Computed values

With PBE, we obtain for tin monophosphide(11-20) (P-3m1, #164) (8.3 Å film) a VBM depth below vacuum of 4.6 eV. With PBEsol, we obtain for the (100) surface of NiIrSi2 (Pmn21) (6.9 Å film) a γ_surf of 2.3 J m⁻². With revPBE, we obtain for L10 TiGa(110) (21.6 Å film) a vacuum work function of 3.7 eV. With PBEsol, we obtain for Zn substituting for Ga in Th2Ga (I4/mcm) (1 in 8) a substitution energy of 0.7 eV. Calculations on CdMg2O3 (R3, #146) with HSE06@PBE yield a computed Eg of 3.0 eV. With PBEsol, we obtain for Ta5NbN6(10-10) (P-62m, #189) (4.5 Å film) a γ_surf of 3.6 J m⁻². Calculations on face-centered cubic titanium with PBEsol yield a density of states within about 0.2 eV of the Fermi energy of 1.646 states/eV per atom and an average vF of 3.562 10⁵ m/s. With r²SCAN, we obtain for Al incorporated on the Si sublattice in YRu2Si2 (I4/mmm, #139) (1 in 10) a density of states within about 0.4 eV of the Fermi energy of 0.471 states/eV per atom. With GW (G0W0 from PBE), we obtain for ferroelectric LiNbO3 (R3c) a computed Eg of 5.0 eV. As measured, LiNbO3 (R3c) has an optical gap of 3.8 eV (single crystal, onset of fundamental absorption, approximate). With PBE+D3(BJ), we obtain for Sc incorporated on the W sublattice in NbWSe4 (P-6m2, #187) (1 in 4) (remark: doubtful) a density of states within about 0.4 eV of the Fermi energy of 0.638 states/eV per atom. With PBE, we obtain for Sc4AlN5 (C2/m) (remark: doubtful: the gap is so narrow that the bands may be inverted) a hole eff. mass (directional harmonic avg.) of 0.388 m0. With PBE, we obtain for iron monoboride (Pnma, #62) a density of states within about 0.2 eV of the Fermi energy of 0.772 states/eV per atom, a spin polarisation near the Fermi level of -76.05 % and a maximum local spin moment of 1.186 μ_B. When it is measured, the ordered moment is 1.1 μB (for Fe, 4 K, magnetisation).